Computed values

In2SeS (space group R3m), -1.5% uniaxial strain along [0001]
functional: PBE+D3(BJ)
unit-cell edge length a: 3.970 Å
cell length c: 24.16 Å
ρ_calc: 5.145 g/cm³
average nearest-neighbor distance: 2.598 Å
min. S–1NN distance: 2.555 Å
maximum first-shell S–neighbour separation r_max: 2.555 Å

NiMn (space group R-3m)
functional: DFT (PBEsol)
remark: doubtful
atomic volume: 10 Å³ per atom
experiment: NiMn (P4/mmm): volume = 11.89 Å³/atom (diffraction)

SbVBr8 (space group P2, No. 3)
functional: PBE+D3(BJ)
min. V–1NN distance: 2.321 Å
maximum first-shell V–neighbour separation r_max: 2.611 Å

RhFeO4, nanosheet, on the lattice of FeCoO4
functional: DFT (PBE)
electron work function: 7.4 eV

CaSr2O3 (space group P-3m1, No. 164), -2.4% biaxial strain in the (0001) plane
functional: revPBE+D3
lowest optical phonon frequency at Γ (imaginary shown as negative): 104.1 cm⁻¹

BaNi2GeSn (space group I4mm, No. 107), +1% uniaxial strain along [110]
functional: DFT (PBE)
unit-cell edge length a: 4.408 Å
cell length c: 11.47 Å
ρ_calc: 6.649 g/cm³
average nearest-neighbor distance: 2.627 Å
min. Ba–1NN distance: 3.469 Å
maximum first-shell Ba–neighbour separation r_max: 4.408 Å

Sn2InCu3Ag2 (space group Pm, No. 6)
functional: PET-MAD-S 1.6 (machine-learned potential)
lowest optical phonon frequency at Γ (imaginary shown as negative): 40.63 cm⁻¹

Cu4Pt (space group Immm, No. 71)
functional: MACE-MPA-0 (machine-learned potential)
lowest optical phonon frequency at Γ (imaginary shown as negative): 81.13 cm⁻¹

alpha-SnO, -1.6% biaxial strain in the (001) plane
functional: PBE+D3(BJ)
atomic volume: 17 Å³ per atom
experiment: unstrained SnO (P4/nmm): volume = 18.13 Å³/atom (296 K, diffraction)

Mn2CoFe (space group P4/mmm)
functional: DFT (PBEsol)
magnetization M: 1.7 Bohr magnetons per atom

Ta2O5 (space group Cm), +1.5% shear strain between [001] and [010]
functional: DFT-LDA
m_e*: 2.50 m_e

TaTi2HfSi4 (space group Pmmm, No. 47)
functional: DFT (PBEsol)
atomic volume: 15 Å³ per atom

HfFe2BaO6 (space group R3, No. 146), -1% biaxial strain in the (10-10) plane
functional: DFT (PBE)
remark: doubtful
m_e*: 6.67 m_e

SnMg2SiN4 (space group I-4, No. 82), +3% biaxial strain in the (100) plane
functional: DFT (PBEsol)
cell length c: 9.062 Å
ρ_calc: 4.170 g/cm³
average nearest-neighbor distance: 1.898 Å
min. Sn–1NN distance: 2.075 Å
maximum first-shell Sn–neighbour separation r_max: 2.084 Å
ε_zz (z normal to the (100) plane): -3.319 %

CoSbS (space group P213, No. 198), -0.5% uniaxial strain along [001]
functional: GLLB-SC
computed electronic band gap: 0.8 eV
experiment: unstrained CoSbS (phase not stated): band gap = 0.69 eV (from high-temperature resistivity, resistivity Arrhenius fit)

Cr2PCl (space group P-4m2, No. 115)
functional: DFT (PBE)
remark: without LO-TO splitting
highest-frequency Γ mode without LO–TO splitting: 374 cm⁻¹